First-principles data

[PET-OMat-S (machine-learned potential)] LaP₅ (space group P2₁/m), V_P⁰ center (5-fold site), 36-atom simulation cell, La-rich chemical potentials: E_f = 0.38 eV
[SevenNet-l3i5 (machine-learned potential)] Cd₃SeTe₂(010) slab (space group Imm2), film 13.5 angstroms in thickness: surface formation energy = 0.18 J m-2
[PBE+D3(BJ)] WNbS3Te (space group P3m1): length of lattice vector a = 3.228 Å, unit-cell parameter c = 12.76 Å
[GFN1-xTB (tight binding)] NbMoSe4 (space group P-6m2), neutral Mo vacancy, 24-atom cell (remark: doubtful: it relaxed to a cell whose proportions differ from the given one's by over 8%): DOS within ~0.4 eV of EF = 0.855 states/eV per atom
[rSCAN] thortveitite-type Cd₂O₇V₂(110) slab, film 5.4 angstroms in thickness: E_vac − E_VBM = 7.68 eV
[PBEsol+D3] ZnHgSeTe (space group R3m): calculated energy gap = 0.00 eV
[RPBE] Al₂O₄Zn spinel (space group Fd3̄m), Al_Zn⁰ center, 28-atom cell, μi = μi(pure element) (remark: doubtful: it includes the strain energy of another functional's geometry): E_f = -0.15 eV
[PBEsol] CaMnZn₂(100) slab (space group P4/nmm), film 8.1 angstroms in thickness: vacuum work function = 3.01 eV
[PBEsol] ordered AlSb₀.₂₅P₀.₇₅ (space group P4̄3m), Sn_Sb center, site fraction 1/4: length of lattice vector a = 5.644 Å, average nearest-neighbor distance at the 4-coordinate dopant site = 2.566 Å, volumetric strain based on volume per atom = 0.119 %
[PET-OMat-S (machine-learned potential)] PdPt₃Si₄ (space group Pm), V_Pd⁰ center, 32-atom cell, μi = μi(pure element): E_f = 1.73 eV
[PBEsol] Cu₆Ni, (001) slab, ≈8-Å-thick layer, film plane {311} in the underlying cubic frame, outermost Cu exchanged for Ag: DOS within ~0.2 eV of EF = 0.419 states/eV per atom
[PBE] NaCl-type CHf(110) slab, film 8.2 angstroms in thickness: surface formation energy = 3.60 J m-2 [experiment: CHf (phase not stated): mean surface energy 2.13 J/m² (1723 K, multiphase equilibrium)]
[optB88-vdW] OSn (space group Pnma), two-dimensional (2D) nanosheet, number of layers: 4: calculated energy gap = 1.78 eV [experiment: OSn (P4/nmm): optical gap 4.2 eV (nanostructure, 1 layer, electron energy-loss onset)]
[PBEsol] NbPS(001) slab (space group Immm), film 17.9 angstroms in thickness: vacuum work function = 5.10 eV
[LDA] IrMn₃ (space group P6₃/mmc), Mn_Ir⁰ center, 24-atom simulation cell, Ir-rich chemical potentials (remark: doubtful: the run may have ended in a false, metastable or unconverged electronic or spin state): E_f = 1.28 eV
[HSE06@PBE] BeBr₂ (space group P3₁21), Al_Be center, site fraction 1/9: calculated widest band gap in the vicinity of the Fermi level = 2.697 eV, calculated gap between the highest occupied and lowest unoccupied levels = 1.234 eV, total magnetization of the cell = 1 μB, highest spin moment of any atom = 0.251 μB